Calculated properties

In the lab, ZrB2 (P6/mmm) shows a volume of 10.18 Å³/atom (diffraction). PET-MAD-S 1.6 (machine-learned potential) predicts that AlB2-type ZrB2 has a cell volume per atom of 10 A^3/atom.

PET-MAD-S 1.6 (machine-learned potential) predicts that Cu2HgTiSSe3 [Cm] has a Voigt–Reuss–Hill shear modulus of 16.09 GPa, an isotropic Young's modulus in the Voigt–Reuss–Hill (VRH) scheme of 44.57 GPa, a polycrystalline Poisson's ratio ν (Hill average) of 0.385, a longitudinal wave velocity of the polycrystalline aggregate of 3.813 km/s, a speed of sound (shear waves, polycrystal) of 1.647 km/s and a Debye temperature from elastic constants of 196.1 K.

r²SCAN gives Ti3VCN [Imm2] an electron-phonon resistivity at 300 K of 58 μΩ·cm.

MACE-MPA-0 (machine-learned potential) gives Lu5ScTaO12 [P1] a speed of sound (shear waves, polycrystal) of 2.823 km/s and a Debye temperature from elastic constants of 402.3 K.

HSE gives ErCoCu [Imma] (remark: doubtful: it relaxed to a cell whose proportions differ from the given one's by over 8%) a D(E) averaged from about 0.2 eV below to about 0.2 eV above E_F of 0.335 states/eV per atom, a degree of spin polarisation around E_F of 35.58 % and a largest local spin magnetic moment μ_spin of 2.788 μB.

PET-OMAD-S (machine-learned potential) gives SrCaRu4P4 [Cmmm] a cell volume per atom of 17 A^3/atom.

WC predicts that SrCd2F6 [P-31m] has a Debye temperature from elastic constants of 279.9 K.

HSE gives BaGa2Ge2 [I4/mmm] a wavenumber of the lowest-lying optical phonon at the Brillouin zone centre (negative if imaginary) of 72.99 cm⁻¹.